Computed values

According to DFT (LDA), orthorhombic AlGa3P2As2 (Pmm2, No. 25) (under an applied pressure of 0.5 GPa) has a cell volume per atom of 20.8 A^3/atom.

Experimentally, unstrained ZnTe (zinc blende, F-43m) has a highest zone-centre phonon of 177 cm⁻¹ (single crystal, 300 K, off-resonance Raman). According to PET-MAD-S 1.6 (machine-learned potential), hexagonal zinc telluride (P6422, No. 181) (+1.5% uniaxial strain parallel to [0001]) (remark: without LO-TO splitting) has a highest phonon wavenumber at q = 0 (without LO–TO splitting) of 188 cm^-1.

Experimentally, unstrained SnTa3 (Pm-3n) has a volume of 18.36 Å³/atom (diffraction). At the PET-OMAD-S (machine-learned potential) level, cubic SnTa3 (Pm-3n, No. 223) (-1.5% uniaxial strain parallel to [111]) shows a cell volume per atom of 18.1 A^3/atom.

According to hybrid DFT (HSE06), monoclinic indium orthotantalate has a calculated smallest valence-to-conduction band gap at the same k-point of 5.532 eV.